CuNi6O8 (No. 225) | PBE+U | maximum local spin moment: 1.750 μB
AuH (No. 186) | PBEsol (remark: without LO-TO splitting) | top zone-centre optical mode: 755 1/cm
AlBN2 (No. 156) | mBJ | calculated band gap: 5.66 eV
BiSbSe2Te, 2D sheet | r2SCAN+D3(BJ) | EA: 4.65 eV
NaAgSe (P4/nmm) | WC | lowest optical phonon frequency at Γ (imaginary shown as negative): 55.13 1/cm
RuTiSr2O6 (No. 123) | LDA | D(E) averaged from about 0.2 eV below to about 0.2 eV above E_F: 0.389 states/eV per atom | maximum local spin moment: 0.000 μB
SnSi2CGe2 (No. 8), -1.2% biaxial strain parallel to (001) | PET-MAD-S 1.6 (machine-learned potential) | E(ε) − E(0): 2.471 meV atom⁻¹ | average in-plane normal stress (+ tensile, − compressive): -1.854 GPa
Cr4Nb2Ge5 (Ibam) | PBE | magnetization M: 0.00 μB/atom
beta-bismuth monoiodide (No. 12), (001) biaxial strain, ε_∥ = +4.5%, ε_⊥ = 0 | PBE+D3(BJ) | E(ε) − E(0): 20.23 meV atom⁻¹ | average in-plane normal stress (+ tensile, − compressive): 1.605 GPa
Al6AuCo (No. 187) | RPBE | mean atomic volume: 16.4 Å^3/atom
Mn6SiSnC2 (No. 123), -1.2% biaxial strain parallel to (001) | PET-OMat-S (machine-learned potential) | E(ε) − E(0): 4.179 meV atom⁻¹ | average in-plane normal stress (+ tensile, − compressive): -5.226 GPa
C5Si (No. 156) | r2SCAN | density ρ: 3.371 g/cm³ | average distance from each atom to its closest neighbor: 1.589 Å | length of lattice vector a: 2.726 Å | lattice constant c: 6.744 Å | ⟨d⟩ from the C site to its 4 NNs: 1.657 Å
BSb (Fmm2) | LDA | mean atomic volume: 22.1 Å^3/atom
K4LiAlF8 (C2/m) | PBE+D4 | electron effective mass m*: 0.61 m0
orthorhombic osmium diboride (No. 59), at a pressure of 4 GPa | r2SCAN | mean atomic volume: 9.1 Å^3/atom; vs measured: OsB2 (Pmmn) at ambient pressure: volume = 9.14 Å³/atom (diffraction)
BaCaTi2O6 (Fm-3m), +3% biaxial strain in the (110) plane | rigid-ion Morse (force field) | lowest optical phonon frequency at Γ (imaginary shown as negative): 13.51 1/cm
aluminum antimonide, -2.4% biaxial strain parallel to (001) | r2SCAN | E(ε) − E(0): 9.842 meV atom⁻¹ | average in-plane normal stress (+ tensile, − compressive): -2.289 GPa
Pt2NBr (No. 115) | SCAN (remark: doubtful: it includes the strain energy of another functional's geometry) | formation energy per atom: 0.42 eV atom⁻¹
WMo3STe7 (Pm), +4.5% shear strain between [010] and [001] | LDA | D(E) averaged from about 0.4 eV below to about 0.4 eV above E_F: 0.349 states/eV per atom
vanadia (No. 65) | PBE | D(E) averaged from about 0.2 eV below to about 0.2 eV above E_F: 0.159 states/eV per atom
GeSiO4 (P-3m1) | PBEsol | mean atomic volume: 18.9 Å^3/atom
Ge3Si2C (No. 8), +4.5% shear, axes [001] and [010] | PBEsol | average distance from each atom to its closest neighbor: 2.116 Å | smallest first-neighbour distance of carbon: 1.886 Å | maximum distance from C to its first-shell neighbors: 2.127 Å
strontium titanium oxide (No. 38) | r2SCAN | mean atomic volume: 12.0 Å^3/atom; vs measured: SrTiO3 (Pm-3m): volume = 11.91 Å³/atom (diffraction)
PtHfSe4 (No. 10) | PBE+D3(BJ) | formation energy per atom: -0.76 eV atom⁻¹